crystal  space group  experiment  method  electron-phonon resistivity at 300 K [μΩ·cm]
LuScRuPt  F-43m  -  DFT-PBEsol  4.0
ScAuGe  P63mc  resistivity = 60 μΩ cm (polycrystal, 300 K)  DFT-PBEsol  53.1
MgAg2Zn  P4/mmm  -  DFT-r2SCAN  5.1
Sr2PtH4  I4/mmm  -  DFT-PBEsol  30.5
Pd5InP  P4/mmm  -  DFT-PBEsol  11.5
LaCoGeSi2  I4mm  -  DFT-r2SCAN  34.4
ScCoC2  P4/nmm  -  DFT-PBEsol  12.5
Ir2NbGa  I4/mmm  -  DFT-r2SCAN  31.8